Calculated properties

When Sr2Ag3AsO6 (C2/m) is calculated with HSE06, the calculated least direct gap is 2.46 eV and the density is 5.75 g/cm³.
When LiScNiGe (#216) is calculated with r2SCAN+rVV10, the net magnetic moment is 0.00 μB per atom.
We ran r2SCAN on Li3LaSb2 (P-3m1) and found that its net magnetic moment is 0.00 μB per atom.
When the Zr3Pb2C2 (0001) surface (#166) is calculated with r2SCAN+rVV10, the work function is 4.95 eV.
We ran r2SCAN+rVV10 on RaCO3 (Pnma) and found that its calculated band gap is 4.91 eV.
We ran r2SCAN+rVV10 on K2LuHfO3N (#31) and found that its volume is 14.7 Å³ per atom.
We ran r2SCAN+rVV10 on LiRaBiTe3 (#63) and found that its shear modulus is 19 GPa and its Young's modulus is 48 GPa.
When the LiMgSiS (0001) surface (#166) is calculated with r2SCAN, the ionization potential is 1.50 eV.
We ran r2SCAN on MgPd (#123) and found that its formation energy is -0.73 eV per atom.
When MgZnZrSiN4 (#7) is calculated with r2SCAN, the volume is 12.1 Å³ per atom.
We ran HSE06 on PbLu5Y6O18 (#6) and found that its calculated band gap is 2.26 eV.
We ran r2SCAN on Mg4Ta3Mo6Ga2C6 (C2/m) and found that its bulk modulus is 140 GPa.
We ran r2SCAN on the Li8MgNi (111) surface (#99) and found that its surface energy is 0.61 J/m².
We ran r2SCAN on a neutral vacant N site in Ti2InN MAX phase and found that its change of the net moment by a vacancy is 0.00 μB.
We ran r2SCAN on the CoAlF6 (211) surface (#225) and found that its surface energy is 0.67 J/m².
When NaLiO (#129) is calculated with r2SCAN, the shear modulus is 34 GPa and the Young's modulus is 86 GPa.
When the Ca2Cu2Si (114) surface (#139) is calculated with r2SCAN, the work function is 2.78 eV.
When MgBeAlSi2P5 (P1) is calculated with HSE06, the formation energy is -0.49 eV per atom.
When Sr16AlHf7O32 (#6) is calculated with PBE0 (remark: the magnetic order is undecided), the net magnetic moment is 0.02 μB per atom.
When CsSc3O5 (#47) is calculated with PBEsol, the density is 4.44 g/cm³ and the energy above competing phases is 45 meV/atom.
When a neutral vacant O site in orthorhombic strontium stannate (#62) (O-rich limit) is calculated with r2SCAN, the formation energy is 4.69 eV.
We ran HSE06 on La4Ti3O12 (#148) and found that its calculated band gap is 4.57 eV. Experiment gives it a band gap of 3.9 eV (powder, diffuse reflectance).
When LiBa3LaTeO8 (Cmcm) is calculated with r2SCAN+rVV10, the net magnetic moment is 0.00 μB per atom.
We ran r2SCAN+D4 on yttrium oxytelluride (#139) and found that its density is 5.90 g/cm³ and its energy above competing phases is -118 meV/atom.
We ran r2SCAN+U on NiPdF6 (#148) and found that its calculated least direct gap is 2.14 eV.
We ran r2SCAN on the (0001) surface of Ni8In4TaTe8 (P63/mmc) and found that its adsorption energy of whole CH4 in r2SCAN is -0.49 eV.
When Co8Ge3As5 (Pm) is calculated with r2SCAN, the bulk modulus is 173 GPa.
When ZnPd3F8 (#65) is calculated with r2SCAN+rVV10, the net magnetic moment is 0.00 μB per atom.
We ran r2SCAN on WCoSi (#40) and found that its density is 12.53 g/cm³, its energy above competing phases is -67 meV/atom, its cohesive energy is 6.17 eV/atom and its states at Fermi level is 0.22 per eV per atom.
We ran HSE06 on indium monosulfide (#164) and found that its calculated band gap is 1.54 eV. Experimentally, InS (β, orthorhombic, Pnnm) has a band gap of 2.07 eV (indirect).
We ran r2SCAN on Ag3Cr2O8 (#14) and found that its formation energy is -1.18 eV per atom.
When the Ba3Y2Si3O12 (100) surface (#230) is calculated with r2SCAN (remark: may be polar), the surface energy is 1.53 J/m².